Calculated properties

compound; symmetry; experiment; functional; remark; E_f [eV/atom]
monoclinic CdHgIn8Sb8Se2; Cm, #8; -; optPBE-vdW; -; -0.14
Ta2Si3Ge; Amm2; -; DFT (PBEsol); -; -0.44
tetragonal TaIr; I41/amd, #141; -; PET-OMat-S (machine-learned potential); -; -0.52
tetragonal CdSn3Te4; P4/mmm, #123; -; MACE-MPA-0 (machine-learned potential); -; -0.31
monoclinic Na2BaSrB2O6; Cm, #8; -; DFT (PBEsol); -; -2.59
orthorhombic Zr5Al3; Fmmm, #69; Zr5Al3 (I4/mcm): formation enthalpy -384 kJ/mol (Knudsen effusion); DFT (PBEsol); -; -0.33
HgS; P42/mnm; HgS (cinnabar, P3121): formation enthalpy -13.9 kcal/mol (298 K); r2SCAN-L; doubtful: it includes the strain energy of another functional's geometry; -0.13
orthorhombic BaPd2Al; Pmmn, #59; -; MS-PBEl; doubtful: it includes the strain energy of another functional's geometry; -0.74
VMo4; C2/m; -; r2SCAN+SOC; -; -0.08
monoclinic Zr2N2O; C2/m, #12; -; r2SCAN+D3(BJ)-ATM; -; -2.35
monoclinic Sc3RuCoAl2Ga2; Pm, #6; -; DFT (PBEsol); -; -0.62
monoclinic V2Te3; C2/m, #12; -; HSE06+D3(BJ); doubtful: it includes the strain energy of another functional's geometry; -0.35
monoclinic Cs5KH4F2; C2/m, #12; -; DFT (PBEsol); -; -1.01
V2Mo2S4Te3Se; Pm; -; MACE-MPA-0 (machine-learned potential); doubtful: it includes the strain energy of another functional's geometry; -0.58
Mg2HgZnSeS3; Cm; -; PET-OMat-S (machine-learned potential); -; -0.91
cubic RaTe; Fm-3m, #225; -; PET-MAD-S 1.6 (machine-learned potential); -; -1.85
monoclinic In2V2O7; C2/m, #12; -; vdW-DF-cx; doubtful: it includes the strain energy of another functional's geometry; -2.12
Pb4Sn4Se2Te3S3; C2/m; -; DFT-LDA; doubtful: it includes the strain energy of another functional's geometry; -0.38
cubic LiMn3Pt4Sn4; P-43m, #215; -; r2SCAN+rVV10; -; -0.56
monoclinic Ti2B; C2/m, #12; -; SevenNet-l3i5 (machine-learned potential); -; -0.52
Ba5Sr4Mg; P4/mmm; -; r2SCAN+SOC; doubtful: it includes the strain energy of another functional's geometry; 0.00
orthorhombic Cs2RbI3; Immm, #71; -; DFT (PBEsol); -; -1.70
trigonal IrAg2CuAl4; P3m1, #156; -; r2SCAN+SOC; doubtful: it includes the strain energy of another functional's geometry; -0.29
orthorhombic WTi2VO8; Cmmm, #65; -; r2SCAN meta-GGA; not the ground state; -2.87